Simulation summary

According to HSE, cubic Rb<sub>2</sub>AgAsF<sub>6</sub> (space group Fm-3m) has a calculated minimum direct band gap of 4.693 eV.

According to SCAN, trigonal MoSn<sub>2</sub>SSe<sub>5</sub> (space group P3m1) (remark: doubtful: it includes the strain energy of another functional's geometry) has an E<sub>form</sub> of -0.31 eV atom⁻¹.

At the PET-OMAD-S (machine-learned potential) level, YSc2Ge4 (space group Immm) shows a cell volume per atom of 19.5 Å^3/atom.

According to r²SCAN, orthorhombic Al<sub>2</sub>TiN<sub>3</sub> (space group Cmmm) has a DOS within ~0.4 eV of E<sub>F</sub> of 0.185 states/eV per atom, a Voigt–Reuss–Hill shear modulus of 213.0 GPa, a Hill-averaged Young's modulus of 508.4 GPa, a ν<sub>VRH</sub> of 0.194, a v<sub>L</sub> (polycrystal) of 11.11 km/s and a polycrystalline transverse sound velocity of 6.852 km/s.

At the r²SCAN level, monoclinic Li<sub>2</sub>CdTe<sub>2</sub> (space group P2<sub>1</sub>/m) (at 1 GPa) shows a calculated minimum direct band gap of 1.040 eV.

According to vdW-DF2, monoclinic ZnPb<sub>2</sub>S<sub>2</sub>Se (space group C2) has a K<sub>0</sub> of 31 GPa.

At the MACE-MPA-0 (machine-learned potential) level, orthorhombic Sr<sub>4</sub>Co<sub>5</sub>Pd<sub>3</sub>Sn<sub>2</sub>Ge<sub>6</sub> (space group Fmm2) shows a lowest zone-center optical phonon frequency (negative if imaginary) of 55.83 cm^-1.

At the r²SCAN level, orthorhombic ScBi<sub>2</sub>Sb (space group Cmc2<sub>1</sub>) shows a cell volume per atom of 27.7 Å^3/atom.

According to HSE, tetragonal LaYO<sub>2</sub>Te (space group I4mm) (-1.6% biaxial strain in the (001) plane) has a cell volume per atom of 20.2 Å^3/atom.

According to r²SCAN, monoclinic Cs<sub>2</sub>BiSbO<sub>4</sub> (space group C2) (remark: without LO-TO splitting) has a highest Γ-point phonon frequency of 614 cm^-1.

According to mBEEF, orthorhombic Al<sub>3</sub>B<sub>4</sub>Sb<sub>5</sub>As<sub>2</sub> (space group Imm2) has an E<sub>form</sub> of 0.16 eV atom⁻¹.

According to DD-RSH-CAM, tetragonal VAsO<sub>5</sub> (space group P4/nmm) (on the lattice of VPO5) has a calculated VBM–CBM gap of 5.24 eV.

According to r²SCAN, monoclinic TaNiPt (space group C2/m) has a cell volume per atom of 14.8 Å^3/atom.

At the PET-OMat-S (machine-learned potential) level, rhombohedral Hf<sub>3</sub>Co<sub>4</sub>Al (space group R-3m) shows a lowest zone-center optical phonon frequency (negative if imaginary) of 97.33 cm^-1.

At the LAK level, tetragonal Cu<sub>2</sub>AuSn (space group P4/mmm) (remark: doubtful) shows an average Fermi velocity of 11.37 10⁵ m/s.

According to MACE-MPA-0 (machine-learned potential), cubic Cu<sub>3</sub>SbS<sub>4</sub> (space group P-43m) has a Voigt–Reuss–Hill shear modulus of 18.44 GPa, a Hill-averaged Young's modulus of 50.46 GPa, a C<sub>11</sub> of 79.31 GPa, a C<sub>12</sub> of 56.14 GPa, a C<sub>44</sub> of 25.18 GPa and a ν<sub>VRH</sub> of 0.368.

At the WC level, tetragonal Ca<sub>2</sub>SnO<sub>4</sub> (space group I4/mmm) (at 16 GPa) shows a K<sub>0</sub> of 196 GPa. When Ca2SnO4 (orthorhombic Pb2PtO4-type, Pbam) is measured, the bulk modulus is 125 GPa (300 K, high-pressure synchrotron powder XRD).

At the vdW-DF level, rhombohedral ordered Hg<sub>0.5</sub>Mg<sub>0.5</sub>Se (space group R3m) (remark: without LO-TO splitting) shows a highest Γ-point phonon frequency of 258 cm^-1.

According to r²SCAN, rhombohedral La<sub>4</sub>Zn<sub>3</sub> (space group R-3) has an E<sub>form</sub> of -0.24 eV atom⁻¹.

According to B3LYP, cubic ordered Mg<sub>0.5</sub>Zn<sub>0.5</sub>Sc<sub>2</sub>Se<sub>4</sub> (space group F-43m) has a calculated VBM–CBM gap of 1.86 eV.

According to BEEF-vdW, Cu₂HgSnTe₄ (space group C2) has a relative energy vs. I-42m ordering of 3.355 meV per atom.

According to r²SCAN, MoWIr4In2 (space group P4/mmm) has a cell volume per atom of 15.9 Å^3/atom.

At the r²SCAN level, tetragonal Au<sub>5</sub>Al (space group P4/mmm) shows a cell volume per atom of 17.0 Å^3/atom.

According to LDA, tetragonal LaPtGa<sub>5</sub> (space group P4/mmm) (remark: doubtful: it includes the strain energy of another functional's geometry) has an E<sub>form</sub> of -0.60 eV atom⁻¹.